{"compound": "orthorhombic titanium germanide TiGe", "space_group": "Cmcm, orthorhombic", "system": "at the lattice parameters of ZrGe", "method": "r²SCAN+SOC", "N(E) within ~0.2 eV of E_F [states/eV per atom]": 0.711, "average band velocity magnitude at E_F [10⁵ m/s]": 2.587}
{"compound": "SrN3Cl", "space_group": "P21/m", "method": "r²SCAN", "heat of formation [eV atom⁻¹]": -1.03}
{"compound": "tetragonal scandium zirconium titanium phosphide ScZrTi2P2", "space_group": "I4mm, tetragonal", "method": "r²SCAN", "crystallographic density D_x [g cm⁻³]": 4.924, "mean nearest-neighbour (NN) spacing [angstrom]": 2.656, "a-axis length [angstrom]": 3.707, "unit cell dimension c [angstrom]": 14.42, "average P-site bond length (9 nearest neighbors) [angstrom]": 2.683}
{"compound": "tetragonal barium gallate (BaGa2O4)", "space_group": "I4_1/a, tetragonal", "method": "HSE", "bulk modulus K [GPa]": 108}
{"compound": "hexagonal V-Au compound V4Au3", "space_group": "P6/mmm, hexagonal", "method": "GGA-PBEsol", "bulk modulus K [GPa]": 185}
{"compound": "tetragonal barium scandium nickel silicide BaScNi2Si2", "space_group": "P4mm, tetragonal", "method": "HSE", "C33 [GPa]": 33.72, "C44 [GPa]": 25.97, "ν_H": 0.269, "polycrystalline longitudinal sound velocity [km/s]": 3.859, "aggregate shear-wave velocity V_S [km/s]": 2.168, "Debye temperature Θ_D from the average sound velocity [K]": 264.1}
{"compound": "rhombohedral silver thallium selenide AgTlSe2", "space_group": "R-3m, rhombohedral", "method": "rMS-RPBEl", "cell volume per atom [Å3/atom]": 23.5, "observed": "AgTlSe2 (P-31m): volume 28.01 Å³/atom (diffraction)"}
{"compound": "orthorhombic W-Mo-Ru-Ni compound WMoRuNi", "space_group": "Pmm2, orthorhombic", "method": "HISS+SOC", "theoretical electronic band gap [eV]": 0.00}
{"compound": "SrCaSc2Sb2O2", "space_group": "Pmm2", "method": "rVV10", "heat of formation [eV atom⁻¹]": -2.10}
{"compound": "trigonal tantalum niobium titanium carbide Ta2NbTi3C3", "space_group": "P3m1, trigonal", "method": "PET-OMat-S (machine-learned potential)", "remark": "without LO-TO splitting", "highest phonon wavenumber at q = 0 (without LO–TO splitting) [cm-1]": 613}
{"compound": "Heusler TiRu2Al", "method": "PET-OMat-S (machine-learned potential)", "cell volume per atom [Å3/atom]": 14.1}
{"compound": "CrAlF6", "space_group": "R-3", "method": "HSE12s", "hole effective mass (harmonic mean over directions) [mₑ]": 3.502, "polycrystalline shear modulus in the Voigt-Reuss-Hill approximation [GPa]": 53.06, "modulus of elasticity (Hill average) [GPa]": 105.7, "C11 [GPa]": 96.34, "C12 [GPa]": -36.92, "C13 [GPa]": 26.01}
{"compound": "monoclinic Cs2MgPbSe2S2", "space_group": "C2, monoclinic", "method": "r²SCAN+SOC", "cell volume per atom [Å3/atom]": 32.5}
{"compound": "tetragonal Ca-Mg-Au compound CaMgAu2", "space_group": "P4/mmm, tetragonal", "system": "under +1.2% shear between [100] and [001]", "method": "WC", "N(E) within ~0.2 eV of E_F [states/eV per atom]": 0.404, "average band velocity magnitude at E_F [10⁵ m/s]": 8.205}
{"compound": "hexagonal Zr-Zn compound Zr5Zn", "space_group": "P-62m, hexagonal", "method": "r²SCAN+SOC", "cell volume per atom [Å3/atom]": 21.8}
{"compound": "monoclinic barium magnesium tin telluride BaMgSn2Te4", "space_group": "P2/m, monoclinic", "method": "HSE", "theoretical minimum direct band gap [eV]": 0.544, "hole effective mass (harmonic mean over directions) [mₑ]": 0.240}
{"compound": "monoclinic CsBiSeS", "space_group": "Cm, monoclinic", "method": "r²SCAN+D4", "average high-frequency dielectric constant": 7.469, "static refractive index n(0) averaged over directions": 2.733}
{"compound": "monoclinic Sr2SbSnAs", "space_group": "P2_1/m, monoclinic", "method": "PET-MAD-S 1.6 (machine-learned potential)", "lowest optical-branch frequency at the BZ center (negative for an imaginary mode) [cm-1]": 42.08, "Tr(κ_L)/3 at 300 K [W/m-K]": 1.477, "lattice thermal conductivity (κ_xx + κ_yy + κ_zz)/3 at 300 K with one isotope per element [W/m-K]": 1.481}
{"compound": "trigonal thallium gallium telluride (TlGaTe2)", "space_group": "P3m1, trigonal", "method": "rVV10", "remark": "without LO-TO splitting", "highest phonon wavenumber at q = 0 (without LO–TO splitting) [cm-1]": 205}
{"compound": "tetragonal Y-Sc-Mg compound Y2ScMg", "space_group": "P4mm, tetragonal", "method": "PET-OMat-S (machine-learned potential)", "C44 [GPa]": 34.98, "ν_H": 0.288, "polycrystalline longitudinal sound velocity [km/s]": 4.216, "aggregate shear-wave velocity V_S [km/s]": 2.301, "Debye temperature Θ_D from the average sound velocity [K]": 251.4}
{"compound": "hexagonal Ti6Si2As", "space_group": "P-62m, hexagonal", "method": "r²SCAN", "heat of formation [eV atom⁻¹]": -0.81}
{"compound": "RbLiMg3O4", "space_group": "Cm", "method": "HSE", "cell volume per atom [Å3/atom]": 12.7}
{"compound": "Nb3VSn2", "space_group": "Amm2", "method": "PET-OMat-S (machine-learned potential)", "bulk modulus K [GPa]": 145}
{"compound": "rhombohedral strontium calcium bromide SrCaBr2", "space_group": "R-3m, rhombohedral", "method": "r²SCAN", "a-axis length [angstrom]": 4.364, "unit cell dimension c [angstrom]": 29.36, "crystallographic density D_x [g cm⁻³]": 2.957, "mean nearest-neighbour (NN) spacing [angstrom]": 3.080}
{"compound": "tetragonal V-Ru-Cu compound V2Ru3Cu", "space_group": "P4/mmm, tetragonal", "method": "r²SCAN", "e-ph resistivity at 300 K (I ∥ ab) [μΩ·cm]": 14.03, "c-axis resistivity due to electron-phonon scattering at 300 K [μΩ·cm]": 18.77, "λ_e-ph": 0.225, "electron mean free path at 300 K [nm]": 12.47}
{"compound": "rhombohedral Zr-V-Mo compound Zr2VMo2", "space_group": "R-3m, rhombohedral", "system": "at the lattice parameters of Ti2VMo2", "method": "PET-MAD-S 1.6 (machine-learned potential)", "lowest optical-branch frequency at the BZ center (negative for an imaginary mode) [cm-1]": 157.2}
{"compound": "C15 ZrCr2", "space_group": "Fd-3m", "method": "HSEsol", "cell volume per atom [Å3/atom]": 14.3, "observed": "volume 15.65 Å³/atom (diffraction)"}
{"compound": "tetragonal calcium gold copper silicide CaAuCuSi2", "space_group": "I-4m2, tetragonal", "method": "MACE-MPA-0 (machine-learned potential)", "cell volume per atom [Å3/atom]": 17.9}
{"compound": "trigonal iron aluminum germanide Fe3Al2Ge", "space_group": "P-3m1, trigonal", "system": "at the lattice parameters of Fe3Al2Si", "method": "GGA-PBEsol", "N(E) within ~0.2 eV of E_F [states/eV per atom]": 0.905, "degree of spin polarisation around E_F [%]": -35.52, "largest local magnetic moment (spin contribution) [Bohr magnetons]": 0.354}
{"compound": "tetragonal magnesium yttrium gallium silicide Mg2Y6Ga3Si", "space_group": "I4mm, tetragonal", "method": "r²SCAN", "theoretical electronic band gap [eV]": 0.00}
{"compound": "rhombohedral CaMgSbI", "space_group": "R-3m, rhombohedral", "method": "mBEEF", "m_e* [mₑ]": 0.39}
{"compound": "tetragonal scandium aluminum nitride ScAl4N5", "space_group": "I4/m, tetragonal", "method": "GGA-PBEsol", "ε_s": 27.4, "observed": "Sc0.20Al0.80N (wurtzite, P63mc): static permittivity 15.1 (film, along c, 300 K, capacitance-voltage)"}